MgHgBeS3 (magnesium mercury beryllium sulfide) [Imm2]
functional: HSE06
calculated bandgap: 2.57 eV

ScInS3 [P21/m], +0.75% uniaxial strain along [010]
functional: r2SCAN+D3(BJ)
average volume per atom: 24.5 Å³/atom

Ca-Pt compound Ca4Pt [Pm-3m]
functional: PET-OMat-S (machine-learned potential)
average volume per atom: 36.4 Å³/atom

Pt2B [P63/mmc], +0.75% biaxial strain in the (0001) plane
functional: PBEsol
average DOS within approximately ±0.2 eV of the Fermi level: 0.575 states/eV per atom
total energy per atom referenced to zero strain: 1.713 meV/atom
mean in-plane stress (negative in compression): 2.635 GPa

MgSnTe2 (magnesium tin telluride) [R-3m]
functional: PET-OMAD-S (machine-learned potential)
bulk modulus B_0: 45 GPa

omega-Ti
functional: r²SCAN
remark: without LO-TO splitting
top zone-centre optical mode: 235 1/cm

TiSe (titanium selenide) [P-6m2]
functional: GFN1-xTB (tight binding)
average volume per atom: 18.0 Å³/atom
observed: TiSe (P63/mmc): volume 17.06 Å³/atom (diffraction)

Zr-Cu-Al-Sn compound Zr3CuAl3Sn2 [P-62m]
functional: OFR2
remark: doubtful: it includes the strain energy of another functional's geometry
E_f: -0.45 eV atom⁻¹